tin(IV) sulfide (SnS2) in I41/amd, #141, substitutional selenium on the sulfur site (Se_S), 1 of 16 replaced by HSE06 → theoretical largest Eg near the Fermi energy 1.819 eV, theoretical energy of the lowest unoccupied state relative to the highest occupied state 1.819 eV [observed: undoped SnS2 (P-3m1): band gap = 2.28 eV (single crystal, XPS and inverse photoemission)]
chalcopyrite ZGP in I-42d, #122, neutral zinc on the germanium site (Zn_Ge), 32-atom supercell by PBE+D3(BJ) → theoretical largest Eg near the Fermi energy 0.944 eV, theoretical energy of the lowest unoccupied state relative to the highest occupied state 0.000 eV [observed: undoped ZnGeP2 (chalcopyrite, I-42d): band gap = 2.2 eV (0 K, direct)]
MgCdSn2O6 in R3, neutral Mg vacancy, 40-atom cell by PBEsol → theoretical largest Eg near the Fermi energy 1.760 eV, theoretical energy of the lowest unoccupied state relative to the highest occupied state 0.000 eV
MgZn2O3 in P3m1, #156, substitutional nitrogen on the oxygen site (N_O) (next to 3 Mg and 1 Zn), 1 of 12 replaced by r2SCAN → theoretical largest Eg near the Fermi energy 1.379 eV, theoretical energy of the lowest unoccupied state relative to the highest occupied state 0.000 eV [observed: MgZn2O3 (alloy, P63mc): band gap = 3.99 eV (film, optical transmission)]